DFT results

Compound; Symmetry; System; Method; Volume [Å³/atom]; expt.
Ti3Pt2NiGe3; I-4m2, #119; -; DFT-r2SCAN; 16.7; -
Hf2TiRuN4; Pmmm, #47; under 4 GPa; DFT-PBE; 10.7; -
InBr (indium(I) bromide); Pm-3m, #221; -; DFT-PBE; 32.1; InBr (Cmcm): volume = 32.67 Å³/atom (diffraction)
NiCoPt2; Cmmm, #65; -; MACE-MPA-0 (machine-learned potential); 13.5; -
CsCl-type CoFe; -; under 12 GPa; DFT-PBEsol; 10.6; CoFe (Pm-3m) at ambient pressure: volume = 11.66 Å³/atom (diffraction)
Sb2O5 (antimony(V) oxide); P21/c, #14; -; DFT-r2SCAN; 11.4; Sb2O5 (C2/c): volume = 11.37 Å³/atom (diffraction)
MoPtSe4; Cmmm, #65; -; DFT-PBE; 22.4; -
rutile magnesium fluoride; -; uniaxial strain ∥ [100]: -3%; WC; 11.1; unstrained MgF2 (P42/mnm): volume = 10.88 Å³/atom (diffraction)
Fe2CoNiB4; Pm, #6; -; MACE-MPA-0 (machine-learned potential); 7.8; -
Ga3AlPAs3; Cm; +2.4% biaxial strain in the (010) plane; GFN1-xTB (tight binding); 23.8; -
TiTaC2; P4/mmm, #123; uniaxial strain ∥ [100]: +2%; MACE-MPA-0 (machine-learned potential); 10.8; -
GeSiO4; Pc, #7; ε_biax = +1.5% in the (001) plane; DFT (LDA); 14.9; -
Sr2ScAsO6; P4/mmm, #123; -; PET-OMAD-S (machine-learned potential); 12.3; -
ottemannite Sn2S3; Pnma; -; DFT (LDA); 22.1; volume = 23.28 Å³/atom (diffraction)
ZrTiO4; Cmmm; +0.8% biaxial strain in the (100) plane; DFT (LDA); 11.4; -
TaTi4C5; I4/mmm; +0.8% biaxial strain in the (100) plane; PET-MAD-S 1.6 (machine-learned potential); 10.5; -